Calculated properties

[r2SCANh] calcium vanadium oxide (Ca5VO6) [C2/m], +2% uniaxial strain along [010], other dimensions held (remark: not the ground state): calculated band-gap energy = 2.5 eV
[HSE06] AuAg2Zn intermetallic [P4/mmm]: c13 = 88.07 GPa, c33 = 131.6 GPa, c44 = 41.43 GPa, Hill-averaged Poisson ratio = 0.364, polycrystalline longitudinal sound velocity = 3.529 km s⁻¹, polycrystalline shear wave velocity = 1.631 km s⁻¹
[AM05] platinum palladium silicide (Pt3PdSi2) [C222]: mean atomic volume = 15 Å³ per atom
[HLE17] SrCu2Si2 [I4/mmm]: DOS near E_F (about ±0.2 eV) = 0.321 states/eV per atom
[HSE06] platinum nickel silicide (PtNiSi) [P4_2/mmc]: mean atomic volume = 14 Å³ per atom
[HSE06+BSE] rhombohedral LaAlO3 [R-3c], +0.8% biaxial strain in the (10-10) plane: n_BSE(589 nm) = 2.160 [measured: unstrained LaAlO3 (R-3c): refractive index 2 (at 1240 nm, spectroscopic ellipsometry)]
[HSE06] NbAg intermetallic [P4/nmm]: DOS near E_F (about ±0.2 eV) = 0.616 states/eV per atom
[r2SCAN] lithium chloride (LiCl) [P6_3mc]: mean atomic volume = 20 Å³ per atom [measured: LiCl (Fm-3m): volume 17.00 Å³/atom (diffraction)]
[r2SCAN] hafnium titanium nitride (Hf2TiN2) [R3m], on the lattice of Hf2ZrN2 (remark: doubtful): ρ(300 K) = 202 μΩ-cm
[rVV10] S3SnTeZr [P3m1]: mean atomic volume = 26 Å³ per atom
[r2SCAN+rVV10] lanthanum cobalt tin silicide (LaCo2SnSi) [I4mm], on the lattice of LaCo2SiGe: DOS near E_F (about ±0.2 eV) = 0.515 states/eV per atom
[GFN1-xTB (tight binding)] ordered In0.5Ga0.5N [P-4m2]: ΔE_mix vs. F-43m GaN and F-43m InN = -63.30 meV/atom